Simulation summary

[r2SCAN] orthorhombic SrLaRh2O6 (Imm2, #44): net spin moment = 0.1 Bohr magnetons per atom
[r²SCAN+rVV10] monoclinic FrAm2Cl8 (C2/m, #12): net spin moment = 1.0 Bohr magnetons per atom
[r2SCAN] tetragonal V2MoSn (P4/mmm, #123): net spin moment = 0.2 Bohr magnetons per atom
[r²SCAN+U+rVV10] KMn2VCl8 (C2/m): net spin moment = 0.0 Bohr magnetons per atom
[r2SCAN] tetragonal Ni5GaSi (P4/mmm, #123): net spin moment = 0.0 Bohr magnetons per atom
[r2SCAN] hexagonal NbCoZn (P-62m, #189): net spin moment = 0.0 Bohr magnetons per atom
[r2SCAN] tetragonal Co4Ni15Pt (P4/mmm, #123): net spin moment = 1.0 Bohr magnetons per atom
[r²SCAN+rVV10] Tl3CeSc2S6 (C2/m): net spin moment = 0.1 Bohr magnetons per atom
[r²SCAN+rVV10] monoclinic Ir(SO4)2 (C2/m, #12): net spin moment = 0.0 Bohr magnetons per atom
[r2SCAN] tetragonal FeCo2Ir (P4/mmm, #123): net spin moment = 2.0 Bohr magnetons per atom
[r2SCAN] CrRuRhSi (F-43m): net spin moment = 0.0 Bohr magnetons per atom
[r²SCAN+U+rVV10] VHCl4 (C2/c): net spin moment = 0.3 Bohr magnetons per atom
[r²SCAN+U] orthorhombic Ce2SiO4Se (Pbcm, #57): net spin moment = 0.2 Bohr magnetons per atom
[r2SCAN] MnNi2Cu (P4/mmm): net spin moment = 1.2 Bohr magnetons per atom
[r2SCAN] Zr2MoFe3 (R-3m): net spin moment = 0.0 Bohr magnetons per atom
[r2SCAN] trigonal Rb3TlOs2O8 (P-3m1, #164): net spin moment = 0.0 Bohr magnetons per atom
[r²SCAN+U] triclinic Fe3SnV2(PO4)6 (P1, #1): net spin moment = 0.0 Bohr magnetons per atom
[r²SCAN+rVV10] C4H12Cu2F4N2O4 (C2/c): net spin moment = 0.0 Bohr magnetons per atom
[r²SCAN+U] Ac2MgFeO6 (C2/m): net spin moment = 0.4 Bohr magnetons per atom
[r²SCAN+rVV10] GaUI4 (C2/m): net spin moment = 0.5 Bohr magnetons per atom
[r2SCAN] tetragonal BaCrS2 (P4/nmm, #129): net spin moment = 0.0 Bohr magnetons per atom
[r²SCAN+U] V3O4F2 (P1): net spin moment = 0.6 Bohr magnetons per atom
[r²SCAN+rVV10] tetragonal Gd2O2IBr (P4mm, #99): net spin moment = 0.0 Bohr magnetons per atom
[r2SCAN] CoPt3 (Pmm2): net spin moment = 0.8 Bohr magnetons per atom; vs observed: Co0.25Pt0.75 (Pm-3m): saturation moment per atom 0.7 μB